Simulation summary

orthorhombic ordered Ga₀.₇₅Al₀.₂₅As₀.₇₅Sb₀.₂₅ (space group Amm2, no. 38) by GFN1-xTB (tight binding) => elastic-constant Debye temperature T_D 260.9 K
NaCl-type cadmium telluride by PET-MAD-S 1.6 (machine-learned potential) => elastic-constant Debye temperature T_D 209.6 K [lab value: CdTe (F-43m): Debye temperature = 162.7 K (single crystal, from elastic constants)]
Al2GaP2As (space group Cm) by PET-OMat-S (machine-learned potential) => elastic-constant Debye temperature T_D 432.1 K
SnSi2 (space group P3m1) by DFT (r2SCAN) => elastic-constant Debye temperature T_D 397.8 K
Al3SbAs2 (space group I-4m2) by r2SCAN+rVV10 => elastic-constant Debye temperature T_D 358.9 K
MgTa2O6 (space group Cmmm) by SevenNet-0 (machine-learned potential) => elastic-constant Debye temperature T_D 476.8 K
rhombohedral K₃SbTe₄ (space group R3c, no. 161) by PET-OMAD-S+D3(BJ) (machine-learned potential) (remark: doubtful) => elastic-constant Debye temperature T_D 167.0 K
trigonal Ga₂AlP₃ (space group P3m1, no. 156) by DFT-PBE => elastic-constant Debye temperature T_D 455.4 K
tetragonal GaAl₂F₉ (space group P4/mmm, no. 123) by DFT-PBEsol => elastic-constant Debye temperature T_D 666.5 K
triclinic In₃As₂Sb (space group P1, no. 1) by PET-OMat-S+D3(BJ) (machine-learned potential) => elastic-constant Debye temperature T_D 211.4 K
cubic TiCo (space group Pm3̄m, no. 221) by DFT-PBEsol (remark: doubtful) => elastic-constant Debye temperature T_D 394.4 K [lab value: Debye temperature = 400 K (from elastic constants, quoted from Siethoff)]
tetragonal HfTaB₂ (space group P4/mmm, no. 123) by DFT (r2SCAN) => elastic-constant Debye temperature T_D 470.0 K
orthorhombic ordered In₀.₅Ga₀.₂₅Al₀.₂₅Sb (space group Pmm2, no. 25) by DFT-PBE (remark: doubtful) => elastic-constant Debye temperature T_D 203.2 K
orthorhombic ordered Sn₀.₅Ge₀.₅O₂ (space group Cmmm, no. 65) by DFT-PBE => elastic-constant Debye temperature T_D 569.9 K
orthorhombic lutetium tantalate (LuTaO₄) (space group Pnc2, no. 30) by DFT-PBEsol => elastic-constant Debye temperature T_D 284.0 K
cubic lead titanate, Pm-3m starting model by vdW-DF-C09 => elastic-constant Debye temperature T_D 512.6 K [lab value: PbTiO3 (P4mm): Debye temperature = 337 K (polycrystal, calorimetric, specific heat)]
cubic Ru₂FeV (space group Fm3̄m, no. 225), same cell size and shape as Ru₂FeSn by DFT-PBEsol => elastic-constant Debye temperature T_D 406.9 K
NiAs-type PtSb (space group P63/mmc) by DFT-PBE => elastic-constant Debye temperature T_D 195.5 K
In3Al2P2Sb3 (space group Imm2) by PET-OMAD-S (machine-learned potential) => elastic-constant Debye temperature T_D 237.0 K
MoNiSi (space group F-43m), on the lattice of NbNiSi by DFT-PBEsol => elastic-constant Debye temperature T_D 344.3 K
rhombohedral ordered In₀.₇₅Al₀.₂₅P₀.₅As₀.₅ (space group R3m, no. 160) by DFT-PBE => elastic-constant Debye temperature T_D 289.7 K
wurtzite magnesium telluride (space group P6₃mc, no. 186) by DFT-PBE => elastic-constant Debye temperature T_D 186.4 K
CuAu-ordered Ga2AsSb (space group P-4m2) by r2SCAN+D3(BJ) => elastic-constant Debye temperature T_D 303.4 K
orthorhombic Ti₂N₂O (space group Cmc2₁, no. 36) by DFT-PBE => elastic-constant Debye temperature T_D 427.1 K